BaPbGa2Al2Se8 in P422, tetragonal
functional: HSE06
mean atomic volume: 27.9 Å³/atom

CuPt3Cd8 in Pm-3m, cubic
functional: HISS
mean density of states in a window of roughly ±0.4 eV centred on E_F: 0.322 states/eV per atom
max. Γ phonon freq. (computed cell): 154.7 cm-1
mixing energy relative to PtCd2 and CuCd2 in the Fm-3m structure: 5.061 meV atom⁻¹

V2AgGa in P4/mmm, tetragonal
functional: MS-PBEl
mean atomic volume: 14.5 Å³/atom

L12 ZrRh3 in Pm-3m
functional: r2SCAN+rVV10
mean atomic volume: 15.1 Å³/atom
measured: volume 15.06 Å³/atom (diffraction)

Rb6Au4BrCl in I4/mmm, tetragonal
functional: r2SCAN
a-axis lattice constant: 5.744 angstrom
lattice parameter c: 24.70 angstrom
volumetric mass density: 5.769 g/cm³
mean nearest-neighbor separation: 3.510 angstrom
mean Rb–neighbor distance (8 nearest neighbors): 3.534 angstrom

Tl2In2Br5Cl in P1, triclinic
functional: PBEsol
remark: doubtful
hole effective mass m_h* harmonically averaged over directions: 0.905 m_e

ZrPt2SSe5 in Cm, monoclinic
functional: HSE06
electron effective mass: 0.59 m_e

MgHg2ZnS4 in P3m1, trigonal
functional: r2SCAN
lowest optical phonon frequency at Γ (imaginary shown as negative): 19.59 cm-1
orientation-averaged phonon thermal conductivity at 300 K: 1.481 W/mK
lattice thermal conductivity perpendicular to the c axis at 300 K: 1.968 W/mK
mean phonon thermal conductivity κ_ph at 300 K, excluding phonon-isotope scattering: 1.515 W/mK

MgCN2 in R-3m, rhombohedral
functional: G0W0+BSE
ground-state direct-exciton binding energy: 1.992 eV
BSE refractive index at 589 nm: 1.807

W4Mo in Fmmm, +2.4% uniaxial strain along [010]
functional: EAM (force field)
mean atomic volume: 16.0 Å³/atom

TiZrSnS2Se4 in Cm
functional: r2SCAN+D3(BJ)
volumetric mass density: 4.933 g/cm³
mean nearest-neighbor separation: 2.548 angstrom
a-axis lattice constant: 13.63 angstrom
unit-cell parameter b: 3.677 angstrom
lattice parameter c: 8.891 angstrom
conventional unit cell angle β: 105.6 degrees

FePd2Cu in P4/mmm, tetragonal, uniaxial [001] strain of +1.5%, laterally clamped
functional: r2SCAN
lowest optical phonon frequency at Γ (imaginary shown as negative): 98.60 cm-1

BaCaSeS in P1, triclinic
functional: r2SCAN
hole effective mass m_h* harmonically averaged over directions: 0.552 m_e
max. Γ phonon freq. (computed cell): 222.4 cm-1
mixing energy relative to BaCaS2 and BaCaSe2 in the R-3m structure: 7.135 meV atom⁻¹

WAs2 in C2/m, monoclinic, -1.2% (010) biaxial strain
functional: r2SCAN
mean density of states in a window of roughly ±0.2 eV centred on E_F: 0.367 states/eV per atom
total energy per atom referenced to zero strain: 5.579 meV atom⁻¹
average in-plane stress (tensile positive): -4.335 GPa

CaGeF6 in Fm-3m, cubic, constrained to the CaTiF6 lattice
functional: PBE0-1/3
calculated direct band gap: 10.28 eV

Y2GeO5 in Cmc21
functional: HSE06
calculated E_gap: 3.92 eV

Pd5AgSe in P4/mmm, tetragonal
functional: PBEsol
lowest optical phonon frequency at Γ (imaginary shown as negative): 90.69 cm-1
300 K lattice-scattering resistivity in the basal plane: 11.99 μΩ-cm
phonon-limited electrical resistivity ρ_c at 300 K: 8.982 μΩ-cm
electron-phonon coupling constant λ: 0.191
electron mean free path at 300 K: 13.89 nm

InBrI2 in P-1, triclinic
functional: LDA
calculated direct band gap: 1.696 eV

Nb2SnS3Se3 in P3m1
functional: rVV10
mean atomic volume: 22.5 Å³/atom

Cd2Hg2ZnSe5 in Cm, +1.5% biaxial strain in the (001) plane, other dimensions held
functional: LC-ωPBE
calculated direct band gap: 5.279 eV
total energy per atom referenced to zero strain: 5.176 meV atom⁻¹
average in-plane stress (tensile positive): 2.016 GPa

In3B2NAs4 in R3m, rhombohedral
functional: r2SCAN+SOC
calculated E_gap: 0.00 eV

Ga2BP3 in Imm2
functional: r2SCAN
mean atomic volume: 17.1 Å³/atom

LiTiCu4 in F-43m, cubic
functional: BEEF-vdW
mean atomic volume: 13.8 Å³/atom

CdSiP2 chalcopyrite
functional: PBEsol
c44: 54.43 GPa
max. Γ phonon freq. (computed cell): 475.6 cm-1
VRH Poisson's ratio: 0.290
longitudinal wave velocity of the polycrystalline aggregate: 5.837 km s⁻¹
shear sound speed (polycrystalline): 3.175 km s⁻¹
θ_D^el: 382.4 K
measured: Debye temperature 282 K (chalcopyrite)

CuGaSn in F-43m
functional: PBEsol
remark: without LO-TO splitting
maximum zone-center phonon frequency (no LO-TO splitting): 167 cm-1

In3Ga5Se5S3 in P3m1, trigonal, -0.75% (0001) biaxial strain
functional: rVV10
remark: without LO-TO splitting
maximum zone-center phonon frequency (no LO-TO splitting): 300 cm-1

Ti4WC4 in I4/m, tetragonal
functional: r2SCAN
remark: without LO-TO splitting
maximum zone-center phonon frequency (no LO-TO splitting): 704 cm-1

RbLaAu2Br6 in R3, on the lattice of RbLaIn2Br6
functional: HSE06
calculated direct band gap: 3.047 eV

TiPtHg in P4/nmm, tetragonal, constrained to the TiPtAu lattice
functional: HSE06
calculated E_gap: 0.00 eV

Cs2Cu2Cl2IBr in Amm2, orthorhombic, ε_[001] = +1.5%, uniaxial
functional: HSE06
a-axis lattice constant: 7.549 angstrom
unit-cell parameter b: 4.418 angstrom
lattice parameter c: 15.98 angstrom
volumetric mass density: 4.178 g/cm³
mean nearest-neighbor separation: 2.722 angstrom
distance from cesium to the closest atom in its first coordination shell: 3.472 angstrom

SrNi2Al3 in P6/mmm
functional: PBEsol+DMFT
maximum long-time d-shell magnetic moment in the paramagnetic phase: 0.076 μ_B
instantaneous d-shell moment (maximum over sites): 0.949 μ_B
quasiparticle mass enhancement factor m*/m_b: 1.163

SbInSe2 in R-3m, rhombohedral
functional: PET-OMAD-S (machine-learned potential)
remark: without LO-TO splitting
maximum zone-center phonon frequency (no LO-TO splitting): 158 cm-1